Formula	Space group	System	Theory	Remark	Result	experimental value
AlB3P2As2	Cmm2	-	LDA	doubtful: it includes the strain energy of another functional's geometry	E_f -0.06 eV/atom	-
NiPt3	Pmmm	-	MACE-MPA-0 (machine-learned potential)	without LO-TO splitting	ω_max(Γ) 192 1/cm	-
In2AlN3	P-3m1	-1.6% biaxial strain in the (0001) plane	SCAN	-	V/N 10.8 Å³/atom	-
Zr3CuPtNiAl3	P-6	-	GGA-PBEsol	-	electrical resistivity at 300 K 57.8 micro-ohm cm	-
CdLaLuSiO6	R3	-	r²SCAN+D4	-	V/N 11.8 Å³/atom	-
HfNi2Si2	I4/mmm	-	HSE06	-	V/N 13.4 Å³/atom	-
chalcopyrite MgSiP2	-	pressurized to 0.5 GPa	GGA-PBEsol	-	lowest zone-centre optic mode frequency (negative when imaginary) 113.1 1/cm; Tr(κL)/3 at 300 K 16.95 W/(m·K); phonon thermal conductivity perpendicular to the c-axis at 300 K 17.47 W/(m·K); c-axis lattice thermal conductivity at 300 K 15.90 W/(m·K); orientation-averaged phonon thermal conductivity at 300 K for isotopically pure material 17.27 W/(m·K)	-
ordered Nb0.5Ta0.5Ru2	Amm2	-	SevenNet-l3i5 (machine-learned potential)	doubtful: the cell and its end members may not have kept one structure	mixing energy relative to NbTa5 and NbRu5 in the Cmmm structure -167.3 meV/atom	-
ordered HgS0.6Te0.4	I-4m2	-	Stillinger-Weber (force field)	-	elastic constant C44 22.66 GPa; Poisson's ratio νH in the Hill approximation 0.357; longitudinal sound velocity vl (polycrystalline) 3.089 km/s; aggregate shear-wave velocity VS 1.455 km/s; Debye temperature from elastic wave velocities 160.1 K	-
Cd4Hg2S4TeSe	P1	(001) in-plane biaxial strain of +1.5%	MACE-MPA-0 (machine-learned potential)	-	total energy per atom referenced to zero strain 2.712 meV/atom; average in-plane stress (σxx + σyy)/2 (tensile > 0) 1.010 GPa	-
LiHfRhPb	F-43m	-	LDA	-	conduction-band effective mass 2.61 m_0	-
CuInGe2O6	R3	-	r²SCAN	-	average DOS within approximately ±0.4 eV of the Fermi level 0.653 states/eV per atom	-
BaRh2Si	R-3m	-	r²SCAN	-	average DOS within approximately ±0.2 eV of the Fermi level 0.393 states/eV per atom; Fermi-surface average of vF 4.685 10⁵ m/s; free-carrier plasma energy averaged over all directions 3.613 eV; ab-plane unscreened plasma frequency 4.004 eV; c-axis Drude plasma frequency 2.662 eV; mean ρ0 × λ over crystal directions 20.28 10⁻¹⁶ Ω m²	-
Sr3STe2	I4/mmm	-	r²SCAN	-	E_f -2.12 eV/atom	-
Hf4PtPd	P4/mmm	-	r²SCAN+SOC	-	average DOS within approximately ±0.2 eV of the Fermi level 0.541 states/eV per atom	-
ordered Cs3Au2Br0.5Cl0.5	I4/mmm	-	PET-MAD-S 1.6 (machine-learned potential)	-	E_f -0.96 eV/atom	-
Ca2CuZn	R3m	-	r²SCAN+D3(BJ)	-	average DOS within approximately ±0.2 eV of the Fermi level 0.632 states/eV per atom; Fermi-surface average of vF 5.476 10⁵ m/s; G_VRH 10.79 GPa; isotropic Young's modulus in the Voigt–Reuss–Hill (VRH) scheme 28.97 GPa; elastic constant C11 59.63 GPa; elastic constant C12 34.88 GPa	-
corundum V2O3	-	(11-20) in-plane biaxial strain of +2%	HSE06	doubtful: it relaxed to a cell whose proportions differ from the given one's by over 8%	magnetic moment 0.80 μB per atom	-
ordered Rb0.5K0.5TlBr2	P2/m	-	PET-MAD-S 1.6 (machine-learned potential)	-	V/N 38.2 Å³/atom	-
ordered In0.5Ga0.5Se0.75Te0.25	R3m	-	r²SCAN+D3(BJ)	without LO-TO splitting	ω_max(Γ) 291 1/cm	-
ZrAl3-type Pd3In	I4/mmm	-	r²SCAN	without LO-TO splitting	ω_max(Γ) 200 1/cm	-
LiMnO2	P2/c	-	GGA-PBEsol	-	highest Gamma-point phonon wavenumber of the calculated cell 645.1 1/cm; largest on-site spin moment 3.105 μ_B	LiMnO2 (Pmmn): ordered moment = 3.69 μB (for Mn, at 11 K, by neutron diffraction, on a powder)
BaPt4Cd	F-43m	-	r²SCAN	without LO-TO splitting	ω_max(Γ) 196 1/cm	-
Rb3RhH6	Fm-3m	-	LDA (VWN)	-	conduction-band effective mass 0.51 m_0	-
SrPb5Se6	C2/m	pressurized to 1.5 GPa	HSE06	-	calculated direct band gap 1.315 eV	-
W4Ni3	P6/mmm	-	LDA	-	average DOS within approximately ±0.2 eV of the Fermi level 1.151 states/eV per atom	-
K3In2Cl5	I4/mmm	-	mBEEF	-	E_f -1.72 eV/atom	-
SrPd2SiSb	I4mm	-	SevenNet-0 (machine-learned potential)	-	G_VRH 16.03 GPa; isotropic Young's modulus in the Voigt–Reuss–Hill (VRH) scheme 45.16 GPa; elastic constant C11 120.5 GPa; elastic constant C12 57.86 GPa; elastic constant C13 71.49 GPa; elastic constant C33 96.23 GPa	-
MgScPdIn	F-43m	-	OFR2	-	E_f -0.55 eV/atom	-
CsNaHgSe2	I-4m2	-	r²SCAN	-	V/N 30.9 Å³/atom	-
Na2MoOBr5	I4mm	-	HSE06	not the ground state	V/N 36.2 Å³/atom	-
Ga2Al	P4/mmm	-	r²SCAN	-	V/N 17.6 Å³/atom	-